Calculated properties

YLuGe2O7 (C2) was studied in r2SCAN meta-GGA, where its electron effective mass equals 0.43 m0.

Mn_W in WNb2 (P-3m1) (under +1% of biaxial strain in the (0001) plane ({111} on the underlying cubic axes), 1 in 9) was studied in DFT (PBE), where its unit cell dimension a equals 4.647 angstrom, its c lattice constant equals 2.768 angstrom, its mean dopant–neighbour distance over the 8 closest atoms equals 2.781 angstrom and its volume change per atom equals -0.576 %.

Measurements on bulk SrSiN2 (P21/c) find a band gap of 4.2 eV (powder, diffuse reflectance). A (010)-oriented surface of SrSiN2 (P2_1/c) (3.6 Å film) was studied in HSE06@PBE, where its computed minimum direct band gap equals 2.568 eV.

Within SevenNet-l3i5 (machine-learned potential), HfSnGe2O8 (P-1) is found to have a bulk modulus K of 194 GPa.

A sheet of PtAsBr (P3m1) (4 layers) was studied in PBE+D3(BJ) (remark: doubtful), where its E_vac − E_CBM equals 4.12 eV.

Vac_Al⁰ (site 1 of 2) in Ga2AlP3 (P3m1) (36-atom cell, from the pure elements) was studied in DFT (PBEsol), where its energy of formation equals 4.77 eV.

Within DFT (PBE), a (110)-oriented surface of CoMn (Pm-3m) (4.0 Å film) (remark: doubtful: it includes the strain energy of another functional's geometry) is found to have a surface energy σ of 2.66 J/m2.

Within DFT (PBE), SnGe2 (P3m1) is found to have a D(E) averaged from about 0.2 eV below to about 0.2 eV above EF of 0.074 states/eV per atom.